{"compound": "cubic dititanium carbide", "method": "DFT (r2SCAN)", "DOS near EF (about ±0.4 eV) [states/eV per atom]": 0.492, "arithmetic mean of the Voigt and Reuss shear moduli [GPa]": 81.34, "VRH-averaged elastic modulus E [GPa]": 206.3, "single-crystal elastic constant C11 [GPa]": 205.0, "single-crystal elastic constant C12 [GPa]": 120.1, "single-crystal elastic constant C44 [GPa]": 125.5}
{"compound": "Ba2TiPbO6", "space_group": "Amm2", "system": "+2.4% biaxial strain in the (100) plane", "method": "SevenNet-l3i5 (machine-learned potential)", "cell volume per atom [Å3/atom]": 15.8}
{"compound": "PtCuGa", "space_group": "F-43m", "method": "DFT-PBEsol", "formation energy [eV per atom]": -0.10}
{"compound": "Na2Au2PbGe", "space_group": "Cm", "system": "+4.5% biaxial strain in the (001) plane", "method": "DFT-PBE", "longest center-to-vertex distance in the Pb coordination polyhedron [Å]": 2.992, "strain perpendicular to the (001) plane [%]": -4.535}
{"compound": "tetragonal ordered CdSe0.5S0.5", "space_group": "P-4m2, tetragonal", "system": "+2% [100] uniaxial strain, lateral dimensions fixed", "method": "DFT-PBEsol", "lowest optical-branch frequency at the BZ center (negative for an imaginary mode) [cm-1]": 47.30}
{"compound": "cubic Ca3Pb", "space_group": "Pm-3m, cubic", "method": "DFT (r2SCAN)", "remark": "doubtful: the average over energy may be far from the value at the Fermi level itself, and can even change the other way", "DOS near EF (about ±0.2 eV) [states/eV per atom]": 0.392, "average band velocity magnitude at EF [10⁵ m/s]": 1.500}
{"compound": "tetragonal zirconium silicate", "space_group": "I41/amd, tetragonal", "system": "-3% [110] uniaxial strain", "method": "PBE0@PBE", "computed energy band gap [eV]": 7.49, "experiment": "unstrained ZrSiO4 (I41/amd): band gap = 7.1 eV (estimate from synchrotron-excited luminescence spectra)"}
{"compound": "AlB2-type NbB2", "space_group": "P6/mmm", "system": "+1.2% biaxial strain in the (0001) plane", "method": "optB88-vdW", "cell volume per atom [Å3/atom]": 9.5}
{"compound": "SnTiS2Se2", "system": "nanosheet", "method": "DFT-PBEsol", "DOS near EF (about ±0.2 eV) [states/eV per atom]": 0.216}
{"compound": "B2 CoGa", "space_group": "Pm-3m, cubic", "method": "PET-OMat-S (machine-learned potential)", "arithmetic mean of the Voigt and Reuss shear moduli [GPa]": 58.42, "VRH-averaged elastic modulus E [GPa]": 157.3, "single-crystal elastic constant C11 [GPa]": 204.9, "single-crystal elastic constant C12 [GPa]": 154.1, "single-crystal elastic constant C44 [GPa]": 100.9, "Poisson's ratio (Hill)": 0.347}
{"compound": "rhombohedral Sb", "space_group": "R-3m", "method": "DFT (r2SCAN)", "remark": "doubtful: the k-mesh, or the interpolation on it, may be too coarse", "DOS near EF (about ±0.2 eV) [states/eV per atom]": 0.069}
{"compound": "α-sodium molybdate", "system": "-1% [001] uniaxial strain", "method": "rev-vdW-DF2", "computed minimum direct energy gap [eV]": 4.479, "experiment": "unstrained Na2MoO4 (Fd-3m): optical gap = 4.57 eV (absorption edge from [F(R)hv]^2 plot, UV-Vis diffuse reflectance)"}